Computed values

| formula | symmetry | system | functional | remark | result | lab value |
|---|---|---|---|---|---|---|
| Zr₂TiGa₂(100) slab | P4/mbm, no. 127 | 10.5 Å thick layer | HSE06 | - | WF 3.79 eV | - |
| TiTaN | P3m1, no. 156 | O dopant on a N site (O_{N}), substitution level 1/9 | HSE06 | - | average DOS within approximately ±0.4 eV of the Fermi level 0.259 states/eV per atom | - |
| SrYPb6 | Fm-3m | Sn substituting for Pb, 1 in 24 | LAK | doubtful: it includes the strain energy of another functional's geometry | substitution energy 0.12 eV | - |
| Ta₇W | P4̄m2, no. 115 | - | PBEsol | - | average DOS within approximately ±0.4 eV of the Fermi level 1.061 states/eV per atom; ΔH_mix from the Pm3̄n end members W and Ta 6.333 meV per atom | - |
| SnGe₄C(010) slab | Cm, no. 8 | 7.6 Å thick layer | r2SCAN | - | mean nearest-neighbor separation 2.149 Å; slab thickness between the outermost nuclei 6.637 Å; smallest interatomic separation 1.872 Å | - |
| B2 TiRu | Pm3̄m, no. 221 | - | r2SCAN | - | average DOS within approximately ±0.4 eV of the Fermi level 0.250 states/eV per atom | - |
| SrAuCuGe₂(100) slab | I4̄m2, no. 119 | 4.3 Å thick layer | PBEsol | - | average DOS within approximately ±0.2 eV of the Fermi level 0.580 states/eV per atom | - |
| post-perovskite magnesium metagermanate(110) slab | - | 8.1 Å thick layer | HSE06 | - | calculated band gap 3.73 eV | bulk MgGeO3 (Pbca): optical gap 5.68 eV (polycrystal, 295 K, diffuse reflectance) |